According to PBE+D3(BJ), 3R-MoS2 has an a of 3.152 Å, a c lattice constant of 17.95 Å, a density of 5.163 g/cm^3, a mean nearest-neighbor separation of 2.399 Å and a smallest separation between any molybdenum atom and another atom of 2.399 Å. As measured, MoS2 (R3m) has a = 3.16, c = 18.45 Å (molybdenite-3R) and a density of 5.0098 g/cm³ (3R, single crystal).
According to vdW-DF, a nanosheet of Hf2TiS6 has a theoretical minimum direct band gap of 0.678 eV.
At the DFT (PBE) level, rocksalt InN (fixed ScN cell) shows a mean nearest-neighbor separation of 2.253 Å and an average In-site bond length (6 nearest neighbors) of 2.253 Å.
According to PBE+D3(BJ), trigonal AuCuSn2 [P-31m] (-1.2% axial strain in the [1-100] direction) has a density of states within about 0.4 eV of the Fermi energy of 0.349 states/eV per atom, a ΔE vs. the undeformed cell of 0.648 meV per atom and a σ (uniaxial, tension positive) of -0.741 GPa.
At the r²SCAN+rVV10 level, ZrTi3Si3Ge [Pm] (remark: doubtful: it includes the strain energy of another functional's geometry) shows a formation energy from the elements of -0.8 eV per atom.
At the DFT (PBE) level, cubic NiSi2 [Fm-3m] shows an average volume per atom of 13 Å^3/atom. When NiSi2 (Fm-3m) is measured, the volume is 13.17 Å³/atom (diffraction).
According to HSE06 hybrid DFT, tetragonal BiGaAl2Sb4 [P-4m2] (fixed InGaAl2Sb4 cell) has a theoretical minimum direct band gap of 0.683 eV.
According to PET-OMAD-S (machine-learned potential), monoclinic Ti2W3Cu [C2] (at 12 GPa) has an average volume per atom of 14 Å^3/atom.